First-principles data

WZnO4 (space group P2/c, #13) by r²SCAN → atomic volume 11.0 A^3/atom [observed: volume = 11.07 Å³/atom (293 K, diffraction)]
PbFrI3 (space group Pnma, #62) by r²SCAN+rVV10 → atomic volume 47.9 A^3/atom
VBaNaO4 (space group P3, #143) by r²SCAN+U → atomic volume 15.4 A^3/atom
CoSr3O4 (space group C2/c, #15) by r²SCAN+U → atomic volume 15.7 A^3/atom
Os2La2I (space group P6_3/mmc, #194) by r²SCAN → atomic volume 29.2 A^3/atom
Sc5Ir13Pt2 (space group P4/mmm) by r²SCAN → atomic volume 15.1 A^3/atom
BaAg2ZrS4 (space group I222) by r²SCAN → atomic volume 25.4 A^3/atom
TaTbO4 (space group P2/c, #13) by GGA-PBE → atomic volume 12.7 A^3/atom
LiNaS (space group P4/nmm, #129) by r²SCANh → atomic volume 17.4 A^3/atom
Li8Sb2O10 (space group Pc, #7) by r²SCAN → atomic volume 9.2 A^3/atom
BaCaC2O6 (space group R-3m, #166) by HSE → atomic volume 14.2 A^3/atom [observed: BaCaC2O6 (P21): volume = 13.45 Å³/atom (diffraction)]
MnAs2O7 (space group P2_1, #4) by r²SCAN+U → atomic volume 13.1 A^3/atom